Q: What does GFN1-xTB (tight binding) give for Al2Ga2PAs2Sb (space group P2)?
A: The G<sub>H</sub> is 26.67 GPa, the polycrystalline Young's modulus (Hill) is 70.25 GPa, the maximum zone-centre vibrational frequency of the computational cell is 370.0 cm-1, the excess enthalpy over a mechanical mixture of P-42m Ga<sub>4</sub>PAs<sub>2</sub>Sb and P-42m Al<sub>4</sub>PAs<sub>2</sub>Sb is -34.29 meV atom⁻¹, the polycrystalline Poisson's ratio ν (Hill average) is 0.317 and the empirically predicted hardness H<sub>V</sub> is 4.028 GPa.

Task: estimate the CHGNet 0.3.0+D3(BJ) (machine-learned potential) result for monoclinic hafnium tungsten oxide (HfWO<sub>5</sub>) (space group #9).
Answer: G<sub>H</sub> 50.04 GPa, polycrystalline Young's modulus (Hill) 126.8 GPa, maximum zone-centre vibrational frequency of the computational cell 949.5 cm-1, polycrystalline Poisson's ratio ν (Hill average) 0.267, polycrystalline longitudinal elastic wave velocity v<sub>l</sub> 4.331 km s⁻¹ and v<sub>t</sub> (polycrystal) 2.441 km s⁻¹

Task: estimate the DFT (PBEsol) result for GaSc2InO6 (space group R3).
Answer: G<sub>H</sub> 73.67 GPa, polycrystalline Young's modulus (Hill) 195.2 GPa, elastic constant C<sub>11</sub> 309.2 GPa, elastic constant C<sub>12</sub> 162.1 GPa, elastic constant C<sub>13</sub> 123.2 GPa and elastic constant C<sub>33</sub> 252.3 GPa

Task: estimate the MACE-MPA-0 (machine-learned potential) result for orthorhombic potassium palladium telluride (K<sub>2</sub>Pd<sub>3</sub>Te<sub>4</sub>) (space group #70).
Answer: G<sub>H</sub> 4.33 GPa, polycrystalline Young's modulus (Hill) 12.06 GPa, maximum zone-centre vibrational frequency of the computational cell 181.2 cm-1, polycrystalline Poisson's ratio ν (Hill average) 0.393, polycrystalline longitudinal elastic wave velocity v<sub>l</sub> 2.118 km s⁻¹ and v<sub>t</sub> (polycrystal) 0.889 km s⁻¹

Task: estimate the PET-OMAD-S (machine-learned potential) result for rhombohedral ordered Mg<sub>0.5</sub>Zn<sub>0.5</sub>Se (space group #160).
Answer: G<sub>H</sub> 18.90 GPa, polycrystalline Young's modulus (Hill) 50.63 GPa, elastic constant C<sub>11</sub> 82.52 GPa, elastic constant C<sub>12</sub> 39.12 GPa, elastic constant C<sub>13</sub> 34.52 GPa and elastic constant C<sub>33</sub> 92.44 GPa

Task: estimate the PET-OMat-S (machine-learned potential) result for cubic ordered Al<sub>0.25</sub>Ga<sub>0.75</sub>N (space group #215).
Answer: G<sub>H</sub> 110.4 GPa, polycrystalline Young's modulus (Hill) 273.1 GPa, excess enthalpy over a mechanical mixture of F-43m GaN and F-43m AlN 1.804 meV atom⁻¹, polycrystalline Poisson's ratio ν (Hill average) 0.237, empirically predicted hardness H<sub>V</sub> 16.67 GPa and polycrystalline longitudinal elastic wave velocity v<sub>l</sub> 7.781 km s⁻¹

Task: estimate the GFN1-xTB (tight binding) result for In6N5P (space group P3m1).
Answer: G<sub>H</sub> 23.89 GPa, polycrystalline Young's modulus (Hill) 64.40 GPa, elastic constant C<sub>11</sub> 103.6 GPa, elastic constant C<sub>12</sub> 51.94 GPa, elastic constant C<sub>13</sub> 50.61 GPa and elastic constant C<sub>33</sub> 124.2 GPa

Task: estimate the PET-OMAD-S (machine-learned potential) result for orthorhombic zirconium tungsten ruthenium silicide (Zr<sub>3</sub>WRu<sub>2</sub>Si<sub>3</sub>) (space group #38).
Answer: G<sub>H</sub> 98.23 GPa, polycrystalline Young's modulus (Hill) 250.4 GPa and polycrystalline Poisson's ratio ν (Hill average) 0.275

Experiment gives TaC (Fm-3m) a shear modulus of 216 GPa (room-temperature experiment of Brown et al. 1966) and a Young's modulus of 560 GPa.
Q: What does PET-OMAD-S (machine-learned potential) give for WC-type tantalum monocarbide?
A: The G<sub>H</sub> is 128.9 GPa, the polycrystalline Young's modulus (Hill) is 333.8 GPa, the elastic constant C<sub>11</sub> is 433.0 GPa, the elastic constant C<sub>12</sub> is 150.0 GPa, the elastic constant C<sub>13</sub> is 171.9 GPa and the elastic constant C<sub>33</sub> is 617.9 GPa.

Q: What does SevenNet-0 (machine-learned potential) give for ZnCdV2O7 (space group C2)?
A: The G<sub>H</sub> is 14.76 GPa, the polycrystalline Young's modulus (Hill) is 42.00 GPa, the maximum zone-centre vibrational frequency of the computational cell is 877.8 cm-1, the polycrystalline Poisson's ratio ν (Hill average) is 0.423, the polycrystalline longitudinal elastic wave velocity v<sub>l</sub> is 5.068 km s⁻¹ and the v<sub>t</sub> (polycrystal) is 1.848 km s⁻¹.

Task: estimate the DFT (PBEsol) result for orthorhombic cadmium mercury zinc sulfide (CdHg<sub>2</sub>ZnS<sub>4</sub>) (space group #38).
Answer: G<sub>H</sub> 19.32 GPa, polycrystalline Young's modulus (Hill) 52.65 GPa, maximum zone-centre vibrational frequency of the computational cell 305.9 cm-1, excess enthalpy over a mechanical mixture of Amm2 Cd<sub>3</sub>ZnS<sub>4</sub> and Amm2 Hg<sub>3</sub>ZnS<sub>4</sub> -0.203 meV atom⁻¹, polycrystalline Poisson's ratio ν (Hill average) 0.363 and polycrystalline longitudinal elastic wave velocity v<sub>l</sub> 3.802 km s⁻¹

Task: estimate the PET-MAD-S 1.6 (machine-learned potential) result for rhombohedral ordered InP<sub>0.2</sub>As<sub>0.8</sub> (space group #160).
Answer: G<sub>H</sub> 24.73 GPa, polycrystalline Young's modulus (Hill) 64.86 GPa, elastic constant C<sub>11</sub> 96.38 GPa, elastic constant C<sub>12</sub> 40.59 GPa, elastic constant C<sub>13</sub> 34.61 GPa and elastic constant C<sub>33</sub> 103.8 GPa

Q: What does PET-MAD-S 1.6 (machine-learned potential) give for tetragonal In<sub>2</sub>PN (space group #115)?
A: The G<sub>H</sub> is 36.21 GPa, the polycrystalline Young's modulus (Hill) is 95.96 GPa, the excess enthalpy over a mechanical mixture of F-43m InP and F-43m InN is 142.9 meV atom⁻¹, the polycrystalline Poisson's ratio ν (Hill average) is 0.325, the polycrystalline longitudinal elastic wave velocity v<sub>l</sub> is 4.971 km s⁻¹ and the v<sub>t</sub> (polycrystal) is 2.530 km s⁻¹.

Q: What does PET-OMat-S (machine-learned potential) give for CsRbPbSnCl6 (space group P2/m)?
A: The G<sub>H</sub> is 8.42 GPa, the polycrystalline Young's modulus (Hill) is 22.29 GPa and the maximum zone-centre vibrational frequency of the computational cell is 223.0 cm-1.

Q: What does SevenNet-0 (machine-learned potential) give for Mn3CoPt2Ni2 (space group C2/m) (remark: doubtful: it relaxed to a cell whose proportions differ from the given one's by over 8%)?
A: The G<sub>H</sub> is 55.82 GPa, the polycrystalline Young's modulus (Hill) is 147.8 GPa, the maximum zone-centre vibrational frequency of the computational cell is 268.4 cm-1 and the excess enthalpy over a mechanical mixture of Cmmm Co<sub>2</sub>PtNi and Cmmm Mn<sub>2</sub>PtNi is 27.26 meV atom⁻¹.

Q: What does PET-OMat-S (machine-learned potential) give for MgZn4S5 (space group R3m)?
A: The G<sub>H</sub> is 29.91 GPa, the polycrystalline Young's modulus (Hill) is 77.95 GPa, the elastic constant C<sub>11</sub> is 109.4 GPa, the elastic constant C<sub>12</sub> is 49.10 GPa, the elastic constant C<sub>13</sub> is 38.04 GPa and the elastic constant C<sub>33</sub> is 124.4 GPa.

Q: What does MACE-MPA-0 (machine-learned potential) give for rhombohedral Zr<sub>5</sub>CN<sub>4</sub> (space group #166)?
A: The G<sub>H</sub> is 148.3 GPa, the polycrystalline Young's modulus (Hill) is 373.0 GPa, the elastic constant C<sub>11</sub> is 447.3 GPa, the elastic constant C<sub>12</sub> is 154.6 GPa, the elastic constant C<sub>13</sub> is 169.3 GPa and the elastic constant C<sub>33</sub> is 426.6 GPa.

Q: What does SevenNet-l3i5 (machine-learned potential) give for cubic ordered Zn<sub>0.75</sub>Cd<sub>0.25</sub>O (space group #215)?
A: The G<sub>H</sub> is 30.51 GPa, the polycrystalline Young's modulus (Hill) is 84.46 GPa, the maximum zone-centre vibrational frequency of the computational cell is 495.1 cm-1, the excess enthalpy over a mechanical mixture of F-43m ZnO and F-43m CdO is 24.71 meV atom⁻¹, the polycrystalline Poisson's ratio ν (Hill average) is 0.384 and the polycrystalline longitudinal elastic wave velocity v<sub>l</sub> is 5.315 km s⁻¹.

Q: What does MACE-MPA-0 (machine-learned potential) give for monoclinic intermetallic IrCo<sub>6</sub> (space group #12)?
A: The G<sub>H</sub> is 113.1 GPa and the polycrystalline Young's modulus (Hill) is 288.7 GPa.

Measurements on Ge (Fd-3m) find a shear modulus of 56.4 GPa (isotropic-solid value), a Young's modulus of 128 GPa, a C11 of 128.9 GPa (cubic, single crystal), a C12 of 48.26 GPa (diamond, single crystal, 298 K), a C44 of 67 GPa (single crystal, 293 K, ultrasonic) and a Poisson's ratio of 0.28.
Task: estimate the PW91 result for diamond-cubic germanium (space group #227) (remark: doubtful).
Answer: G<sub>H</sub> 41.32 GPa, polycrystalline Young's modulus (Hill) 101.1 GPa, elastic constant C<sub>11</sub> 101.7 GPa, elastic constant C<sub>12</sub> 40.43 GPa, elastic constant C<sub>44</sub> 50.49 GPa and polycrystalline Poisson's ratio ν (Hill average) 0.223

Task: estimate the PET-OMAD-S+D3(BJ) (machine-learned potential) result for monoclinic MgCdZn<sub>2</sub>SeTe<sub>3</sub> (space group #6).
Answer: G<sub>H</sub> 16.87 GPa, polycrystalline Young's modulus (Hill) 45.47 GPa, maximum zone-centre vibrational frequency of the computational cell 300.8 cm-1 and excess enthalpy over a mechanical mixture of Pmm2 Cd<sub>2</sub>Zn<sub>2</sub>SeTe<sub>3</sub> and Pmm2 Mg<sub>2</sub>Zn<sub>2</sub>SeTe<sub>3</sub> 0.352 meV atom⁻¹

Task: estimate the rigid-ion Morse (force field) result for trigonal Ba<sub>2</sub>SrZrSn<sub>2</sub>O<sub>9</sub> (space group #156).
Answer: G<sub>H</sub> 94.08 GPa, polycrystalline Young's modulus (Hill) 236.3 GPa, maximum zone-centre vibrational frequency of the computational cell 868.0 cm-1 and excess enthalpy over a mechanical mixture of P-3m1 Ba<sub>2</sub>SrZr<sub>3</sub>O<sub>9</sub> and P-3m1 Ba<sub>2</sub>SrSn<sub>3</sub>O<sub>9</sub> 0.239 meV atom⁻¹

Task: estimate the MACE-MPA-0 (machine-learned potential) result for monoclinic aluminum tantalum niobium oxide (Al<sub>2</sub>TaNbO<sub>8</sub>) (space group #8).
Answer: G<sub>H</sub> 73.49 GPa, polycrystalline Young's modulus (Hill) 192.3 GPa, maximum zone-centre vibrational frequency of the computational cell 888.4 cm-1, excess enthalpy over a mechanical mixture of C2/m AlTaO<sub>4</sub> and C2/m AlNbO<sub>4</sub> 0.918 meV atom⁻¹, polycrystalline Poisson's ratio ν (Hill average) 0.308 and polycrystalline longitudinal elastic wave velocity v<sub>l</sub> 7.174 km s⁻¹

Q: What does MACE-MPA-0 (machine-learned potential) give for hexagonal ordered Ba<sub>0.5</sub>Sr<sub>0.5</sub>Pt<sub>5</sub> (space group #191)?
A: The G<sub>H</sub> is 61.76 GPa, the polycrystalline Young's modulus (Hill) is 164.3 GPa, the elastic constant C<sub>11</sub> is 216.7 GPa, the elastic constant C<sub>12</sub> is 110.6 GPa, the elastic constant C<sub>13</sub> is 128.6 GPa and the elastic constant C<sub>33</sub> is 311.8 GPa.

Task: estimate the DFT (PBE) result for CdInAlO4 (space group R3m).
Answer: G<sub>H</sub> 40.48 GPa, polycrystalline Young's modulus (Hill) 111.2 GPa, elastic constant C<sub>11</sub> 199.6 GPa, elastic constant C<sub>12</sub> 106.1 GPa and elastic constant C<sub>13</sub> 114.9 GPa

Task: estimate the SevenNet-0 (machine-learned potential) result for Rh3Co2Ni (space group R32).
Answer: G<sub>H</sub> 63.10 GPa, polycrystalline Young's modulus (Hill) 168.6 GPa, maximum zone-centre vibrational frequency of the computational cell 269.2 cm-1 and excess enthalpy over a mechanical mixture of P-6m2 RhCo and P-6m2 RhNi 7.832 meV atom⁻¹

Task: estimate the PET-OMAD-S (machine-learned potential) result for orthorhombic ordered In<sub>0.4</sub>Ga<sub>0.6</sub>P (space group #44).
Answer: G<sub>H</sub> 37.25 GPa and polycrystalline Young's modulus (Hill) 95.29 GPa

Task: estimate the MACE-MPA-0 (machine-learned potential) result for Ni2GeSi (space group Pmn21).
Answer: G<sub>H</sub> 63.51 GPa and polycrystalline Young's modulus (Hill) 166.6 GPa

In experiments on CdS (hexagonal, P63mc), the shear modulus is 15 GPa (polycrystal, 293 K) and the Young's modulus is 42 GPa (293 K, polycrystal average from single-crystal data).
Task: estimate the DFT-LDA result for zinc-blende CdS (space group F-43m).
Answer: G<sub>H</sub> 18.29 GPa, polycrystalline Young's modulus (Hill) 50.12 GPa, elastic constant C<sub>11</sub> 77.85 GPa, elastic constant C<sub>12</sub> 57.46 GPa and elastic constant C<sub>44</sub> 27.04 GPa

Q: What does SevenNet-l3i5 (machine-learned potential) give for rhombohedral cobalt nickel oxide (Co<sub>3</sub>NiO<sub>6</sub>) (space group #146)?
A: The G<sub>H</sub> is 50.15 GPa, the polycrystalline Young's modulus (Hill) is 135.8 GPa, the maximum zone-centre vibrational frequency of the computational cell is 562.6 cm-1, the excess enthalpy over a mechanical mixture of R-3c Ni<sub>2</sub>O<sub>3</sub> and R-3c Co<sub>2</sub>O<sub>3</sub> is -48.15 meV atom⁻¹, the polycrystalline Poisson's ratio ν (Hill average) is 0.354 and the polycrystalline longitudinal elastic wave velocity v<sub>l</sub> is 6.070 km s⁻¹.

Task: estimate the EAM (force field) result for tetragonal intermetallic Ti<sub>2</sub>AgCu (space group #99) (remark: doubtful: it relaxed to a cell whose proportions differ from the given one's by over 8%).
Answer: G<sub>H</sub> 28.42 GPa, polycrystalline Young's modulus (Hill) 77.66 GPa, elastic constant C<sub>11</sub> 106.0 GPa, elastic constant C<sub>12</sub> 84.93 GPa, elastic constant C<sub>13</sub> 97.30 GPa and elastic constant C<sub>33</sub> 115.5 GPa

Q: What does PET-MAD-S 1.6 (machine-learned potential) give for cubic CsRbCaZnBr<sub>6</sub> (space group #216)?
A: The G<sub>H</sub> is 12.81 GPa, the polycrystalline Young's modulus (Hill) is 33.06 GPa and the maximum zone-centre vibrational frequency of the computational cell is 203.2 cm-1.